First-principles data

| compound | symmetry | system | functional | remark | result | measured |
|---|---|---|---|---|---|---|
| Ru6Al5Sn | Cmmm | - | DFT (r2SCAN) | - | density 8.613 g/cm³; mean distance to the nearest neighbour 2.584 Å; lattice constant a 4.275 Å; lattice constant b 12.82 Å; lattice constant c 6.049 Å; mean distance from the Sn site to its 8 nearest neighbours 2.651 Å | - |
| Hf3Pb2 | P4/mbm | - | DFT (r2SCAN) | - | density 13.66 g/cm³; mean distance to the nearest neighbour 2.914 Å; lattice constant a 7.710 Å; lattice constant c 3.885 Å; mean distance from the Pb site to its 9 nearest neighbours 2.999 Å | - |
| trigonal Al9Y3N2 | P-3m1, No. 164 | - | DFT (r2SCAN) | - | density 3.449 g/cm³; mean distance to the nearest neighbour 2.451 Å; lattice constant a 6.296 Å; lattice constant c 7.540 Å; mean distance from the Y site to its first shell of neighbours 2.970 Å | - |
| cubic W | Pm-3n, No. 223 | under uniaxial strain of -1% in the [110] direction | DFT (r2SCAN) | - | density 18.91 g/cm³; mean distance to the nearest neighbour 2.596 Å; shortest distance from W to its first shell of neighbours 2.524 Å; longest distance from W to its first shell of neighbours 3.109 Å; mean transverse strain 0.330 % | unstrained W (β (A15, Cr3Si type), Pm-3n): density 19.1 g/cm³ (pycnometric) |
| trigonal SrBiPO6 | P312, No. 149 | - | DFT (r2SCAN) | - | density 5.805 g/cm³; mean distance to the nearest neighbour 1.862 Å; lattice constant a 5.125 Å; lattice constant c 5.326 Å; mean distance from the Sr site to its 6 nearest neighbours 2.540 Å | - |
| monoclinic Zr2Ta2C3 | C2/m, No. 12 | - | DFT (r2SCAN) | - | density 10.21 g/cm³; mean distance to the nearest neighbour 2.193 Å; lattice constant a 10.58 Å; lattice constant b 3.191 Å; lattice constant c 5.648 Å; β of the conventional cell 98.09 ° | - |
| trigonal KMoOsO6 | P-31c, No. 163 | - | DFT (r2SCAN) | - | density 5.031 g/cm³; mean distance to the nearest neighbour 2.024 Å; lattice constant a 5.241 Å; lattice constant c 11.69 Å | - |
| trigonal VZr2Pt2S10 | P-3m1, No. 164 | - | r²SCAN+D3(BJ) | - | density 5.236 g/cm³; mean distance to the nearest neighbour 2.455 Å; lattice constant a 3.553 Å; lattice constant c 27.38 Å; mean distance from the Zr site to its 6 nearest neighbours 2.539 Å | - |
| rhombohedral GeC | R3m, No. 160 | - | hybrid DFT (HSE06) | - | density 5.928 g/cm³; mean distance to the nearest neighbour 1.974 Å; lattice constant a 3.222 Å; lattice constant c 221.5 Å; mean distance from the Ge site to its 4 nearest neighbours 1.975 Å | - |
| orthorhombic CuTiO3 | Pnma, No. 62 | - | DFT (r2SCAN) | - | density 5.312 g/cm³; mean distance to the nearest neighbour 1.924 Å; lattice constant a 5.256 Å; lattice constant b 7.282 Å; lattice constant c 5.207 Å; mean distance from the Cu site to its 4 nearest neighbours 2.067 Å | - |
| cubic Ti3Cu | Pm-3m, No. 221 | +0.5% (110) biaxial strain | DFT-PBEsol | - | density 5.710 g/cm³; mean distance to the nearest neighbour 2.749 Å; shortest distance from Ti to its first shell of neighbours 2.749 Å; longest distance from Ti to its first shell of neighbours 2.784 Å | - |
| tetragonal ordered Sn0.5Ge0.5O2 | I-4, No. 82 | - | hybrid DFT (HSE06) | - | density 3.606 g/cm³; mean distance to the nearest neighbour 1.772 Å; lattice constant a 5.451 Å; lattice constant c 7.914 Å; mean distance from the Sn site to its 4 nearest neighbours 1.933 Å | - |
| NiTi austenite | - | - | DFT-PBEsol | - | density 6.762 g/cm³; mean distance to the nearest neighbour 2.571 Å; lattice constant a 2.969 Å; mean distance from the Ti site to its 8 nearest neighbours 2.571 Å | density 6.45 g/cm³ (austenite), a = 3.01 Å (A2, probably ordered as B2 type) |
| tetragonal Zr2CoZn | P4/mmm, No. 123 | - | DFT (r2SCAN) | not the ground state; doubtful | density 7.458 g/cm³; mean distance to the nearest neighbour 2.785 Å; lattice constant a 3.243 Å; lattice constant c 6.495 Å; mean distance from the Zr site to its 14 nearest neighbours 2.997 Å | - |
| trigonal TlMgSbBr6 | P312, No. 149 | - | DFT-PBEsol | - | density 4.515 g/cm³; mean distance to the nearest neighbour 2.752 Å; lattice constant a 7.042 Å; lattice constant c 7.108 Å; mean distance from the Mg site to its 6 nearest neighbours 2.672 Å | - |
| tetragonal SrNi3O4 | P4/mmm, No. 123 | - | DFT (r2SCAN) | - | density 5.225 g/cm³; mean distance to the nearest neighbour 1.962 Å; lattice constant a 5.374 Å; lattice constant c 3.606 Å; mean distance from the Ni site to its 4 nearest neighbours 1.883 Å | - |
| HgAl4As4Se | R3m | - | DFT (r2SCAN) | - | density 4.768 g/cm³; mean distance to the nearest neighbour 2.455 Å; lattice constant a 4.053 Å; lattice constant c 50.47 Å; mean distance from the Al site to its 4 nearest neighbours 2.463 Å | - |
| trigonal ordered Si0.25Ge0.75 | P3m1, No. 156 | - | DFT (r2SCAN) | - | density 4.631 g/cm³; mean distance to the nearest neighbour 2.421 Å; lattice constant a 3.957 Å; lattice constant c 13.01 Å; mean distance from the Si site to its 4 nearest neighbours 2.404 Å | - |
| Mn2FeSn | P4/mmm | - | DFT-PBEsol | - | density 8.906 g/cm³; mean distance to the nearest neighbour 2.652 Å; lattice constant a 3.772 Å; lattice constant c 3.728 Å; mean distance from the Sn site to its 12 nearest neighbours 2.657 Å | - |
| hexagonal Mn3IrCu2Al3 | P-62m, No. 189 | at 12 GPa | DFT (r2SCAN) | - | density 8.045 g/cm³; mean distance to the nearest neighbour 2.502 Å; mean distance from the Mn site to its 15 nearest neighbours 2.832 Å | - |
| Ga3AlPBi3 | Pmm2 | - | DFT (r2SCAN) | - | density 6.460 g/cm³; mean distance to the nearest neighbour 2.624 Å; lattice constant a 4.315 Å; lattice constant b 4.335 Å; lattice constant c 12.29 Å; mean distance from the Bi site to its 4 nearest neighbours 2.712 Å | - |
| CdZn3SSe3 | Cm | - | DFT (r2SCAN) | - | density 5.148 g/cm³; mean distance to the nearest neighbour 2.423 Å; lattice constant a 13.40 Å; lattice constant b 4.020 Å; lattice constant c 7.024 Å; β of the conventional cell 100.0 ° | - |
| triclinic C4H12F4O2Te2Ge2 | P-1, No. 2 | at 4.5 GPa | r²SCAN+rVV10 | - | density 3.720 g/cm³; mean distance to the nearest neighbour 1.385 Å; mean distance from the Ge site to its 2 nearest neighbours 1.842 Å | - |
| rhombohedral ordered AlSb0.8As0.2 | R-3m, No. 166 | - | DFT (r2SCAN) | - | density 5.168 g/cm³; mean distance to the nearest neighbour 2.788 Å; lattice constant a 3.927 Å; lattice constant c 50.29 Å; mean distance from the Sb site to its 6 nearest neighbours 2.857 Å | - |
| tetragonal Na2AlBSe4 | I-4, No. 82 | - | hybrid DFT (HSE06) | - | density 3.610 g/cm³; mean distance to the nearest neighbour 2.322 Å; lattice constant a 6.444 Å; lattice constant c 8.852 Å; mean distance from the Na site to its 4 nearest neighbours 2.913 Å | - |
| hexagonal HfNi6Zn | P-6m2, No. 187 | - | DFT-PBEsol | - | density 10.53 g/cm³; mean distance to the nearest neighbour 2.487 Å; lattice constant a 5.145 Å; lattice constant c 4.101 Å; mean distance from the Hf site to its 12 nearest neighbours 2.578 Å | - |
| orthorhombic I | Cmce | - | r²SCAN+D3(BJ) | - | density 5.073 g/cm³; mean distance to the nearest neighbour 2.773 Å; lattice constant a 7.448 Å; lattice constant b 4.567 Å; lattice constant c 9.770 Å; mean distance from the I site to its first shell of neighbours 2.773 Å | density 5 g/cm³, a = 7.159, b = 4.691, c = 9.801 Å (100 K, diffraction, on the paper's own axes) |
| monoclinic In6PN2Sb3 | Cm, No. 8 | - | DFT (r2SCAN) | - | density 5.821 g/cm³; mean distance to the nearest neighbour 2.434 Å; lattice constant a 22.27 Å; lattice constant b 4.154 Å; lattice constant c 7.258 Å; β of the conventional cell 108.9 ° | - |
| orthorhombic ScMo2AlIn3 | Cmmm, No. 65 | Cmmm-type order, 50% pairs of dissimilar atoms | DFT (r2SCAN) | - | density 7.543 g/cm³; mean distance to the nearest neighbour 2.801 Å; lattice constant a 5.531 Å; lattice constant b 9.723 Å; lattice constant c 9.960 Å | - |
| monoclinic Zn4CoIr7 | C2, No. 5 | - | DFT-PBEsol | - | density 17.04 g/cm³; mean distance to the nearest neighbour 2.608 Å; lattice constant a 8.986 Å; lattice constant b 7.896 Å; lattice constant c 4.657 Å; β of the conventional cell 100.6 ° | - |
| tetragonal AgCuZnSiS4 | I-4, No. 82 | - | hybrid DFT (HSE06) | - | density 4.162 g/cm³; mean distance to the nearest neighbour 2.242 Å; lattice constant a 5.302 Å; lattice constant c 11.16 Å; mean distance from the Zn site to its 4 nearest neighbours 2.385 Å | - |
| orthorhombic LaY5IrSe2 | Amm2, No. 38 | - | DFT-PBEsol | - | density 7.088 g/cm³; mean distance to the nearest neighbour 2.926 Å; lattice constant a 3.857 Å; lattice constant b 14.34 Å; lattice constant c 7.911 Å; mean distance from the Y site to its first shell of neighbours 2.978 Å | - |